Calculated properties

In the lab, Co2Ti (Fd-3m) shows a volume of 12.55 Å³/atom (diffraction). C15 Co$_{2}$Ti was studied in HSE, where its volume equals 11.7 Å^3/atom.
AgAl2O3Br (space group Cm) was studied in r²SCAN (remark: without LO-TO splitting), where its highest-frequency Γ mode without LO–TO splitting equals 887 1/cm.
Within HSE, AlGaInSc (space group Pmmm, No. 47) is found to have a density of states within about 0.2 eV of the Fermi energy of 0.379 states/eV per atom, a Hill shear modulus of 40.62 GPa, a VRH-averaged elastic modulus E of 103.5 GPa, a Poisson's ratio (Voigt–Reuss–Hill average) of 0.274, a v$_{L}$ (polycrystal) of 4.820 km s⁻¹ and an isotropic aggregate V$_{S}$ of 2.689 km s⁻¹.
Within GGA-PBEsol, Nb$_{2}$CdMgS$_{7}$ (space group C2, No. 5) (remark: doubtful: the gap is so narrow that the bands may be inverted) is found to have a harmonic mean of the directional hole effective masses of 0.504 m_e.
Na2ZrF6 (space group P-62m) was studied in GGA-PBEsol, where its ε(0) equals 10.4.
Within GGA-PBEsol, Hg5Se4Te (space group R3m) (remark: without LO-TO splitting) is found to have a highest-frequency Γ mode without LO–TO splitting of 174 1/cm.
AgCu5 (space group R32) was studied in HSE, where its density of states within about 0.2 eV of the Fermi energy equals 0.243 states/eV per atom.
Within SevenNet-l3i5 (machine-learned potential), PdRu$_{5}$Si$_{4}$ (space group P4/mmm, No. 123) is found to have a Hill shear modulus of 42.58 GPa, a VRH-averaged elastic modulus E of 120.9 GPa, a c$_{11}$ of 356.4 GPa, a c$_{12}$ of 200.7 GPa, a c$_{13}$ of 207.2 GPa and a c$_{33}$ of 319.9 GPa.
W$_{2}$Nb$_{2}$CN$_{3}$ (space group P3m1, No. 156) was studied in GGA-PBEsol, where its density of states within about 0.2 eV of the Fermi energy equals 0.252 states/eV per atom, its Hill shear modulus equals 245.1 GPa, its VRH-averaged elastic modulus E equals 599.6 GPa, its c$_{11}$ equals 640.6 GPa, its c$_{12}$ equals 225.2 GPa and its c$_{13}$ equals 183.0 GPa.
TiNb2Mn3 (space group P4/mmm) (+0.5% uniaxial strain along [100]) was studied in r²SCAN, where its volume equals 13.9 Å^3/atom.
Within r²SCAN+D3(BJ), Zn$_{2}$HgCdS$_{4}$ (space group I$\bar{4}$2m, No. 121) is found to have a volume of 22.1 Å^3/atom.
Within HSE, AlZnNiZr (space group P$\bar{3}$m1, No. 164) (in the ZrNiAuAl lattice) is found to have a density of states within about 0.2 eV of the Fermi energy of 0.401 states/eV per atom.
Within GGA-PBEsol, SnAu (space group I4/mmm, No. 139) is found to have a ρ$_{0}$ × λ (∥ c) of 8.032 10⁻¹⁶ Ω m².
Gd2BiO2 (space group I4/mmm) was studied in BLYP+U, where its density of states within about 0.2 eV of the Fermi energy equals 0.131 states/eV per atom, its degree of spin polarisation around E$_{F}$ equals -0.91 % and its largest on-site spin moment equals 6.848 Bohr magnetons.
Within GGA-PBEsol, In$_{3}$Na$_{3}$SeS$_{5}$ (space group P31m, No. 157) is found to have a conduction-band effective mass of 0.17 m_e.
Within r²SCAN50, Ag2Zn2AlGaSe6 (space group P1) is found to have a computed smallest valence-to-conduction band gap at the same k-point of 4.060 eV.